First-principles data

| Formula | Space group | System | Method | Result | experiment |
|---|---|---|---|---|---|
| Zn3HgS3Te | R3m, No. 160 | ε_biax = -1.6% in the (0001) plane | PET-MAD-S 1.6 (machine-learned potential) | elastic strain energy 3.671 meV per atom; average in-plane stress (tensile positive) -1.620 GPa | - |
| Ni5FeCr6 | Immm, No. 71 | - | DFT-r2SCAN | D(E) averaged from about 0.4 eV below to about 0.4 eV above E_F 0.941 states/eV per atom; spin polarization P close to the Fermi level 55.88 %; highest spin moment of any atom 2.841 μ_B | - |
| GaAl4P4As | R3m | - | DFT-PBEsol | volume 20.9 A^3/atom | - |
| Lu2TeS | R3m, No. 160 | - | DFT-HSE06 | volume 23.1 A^3/atom | - |
| NbZrO4 | R-3m, No. 166 | +2% [0001] uniaxial strain, lateral dimensions fixed | WC | D(E) averaged from about 0.2 eV below to about 0.2 eV above E_F 1.063 states/eV per atom | - |
| C22H16N2 | P21/c, No. 14 | 2 GPa | rVV10 | volume 8.8 A^3/atom | C22H16N2 (P21/c) at ambient pressure: volume 10.29 Å³/atom (120 K, diffraction) |
| NdBr3 | Cmcm | - | PBEsol+SOC | magnetic moment 0.74 μB per atom | - |
| GaMgLa | P63/mmc, No. 194 | - | DFT-HSE06 | formation energy per atom -0.51 eV atom⁻¹ | - |